PBE+D3(BJ) predicts that NaBiO2 (P4mm) has a density of 7.226 g/cm³, a mean distance to the nearest neighbour of 2.252 Å, a lattice constant a of 4.126 Å, a lattice constant c of 3.563 Å and a mean distance from the Na site to its 4 nearest neighbours of 2.294 Å. Experiment gives Ga0.5Al1.5O3 (alloy, R-3c) a band gap of 7.88 eV (film, XPS energy-loss onset). HSE06@PBE gives ordered Ga₀.₅Al₁.₅O₃ (R32, No. 155) a calculated band gap of 6.29 eV. TPSS gives Zr2Rh4AlSb (R-3m) a density of states within about 0.2 eV of the Fermi level of 0.408 states/eV per atom. LDA gives ordered In₀.₂₅Ga₀.₂₅Al₀.₅Sb (P4̄m2, No. 115) an electron effective mass of 0.11 electron masses. EAM (force field) gives B2 NiAl (Pm-3m) (+2% uniaxial strain along [111]) (remark: without LO-TO splitting) a highest zone-center phonon of 276 cm⁻¹. PBEsol gives ordered Mg₀.₇₅Cd₀.₂₅Se₀.₅Te₀.₅ (Pmmm, No. 47) a volume of 23.6 Å³ per atom. LDA predicts that Al₃AsBi₂ (P3m1, No. 156) (in the Al₃AsSb₂ lattice) has a lowest optical phonon at the zone centre (negative if imaginary) of 30.30 cm⁻¹. As measured, CuLuSrS3 (Cmcm) has a volume of 21.15 Å³/atom (298 K, diffraction). MACE-MPA-0 (machine-learned potential) gives CuLuSrS₃ (Cmcm, No. 63) a volume of 21.1 Å³ per atom.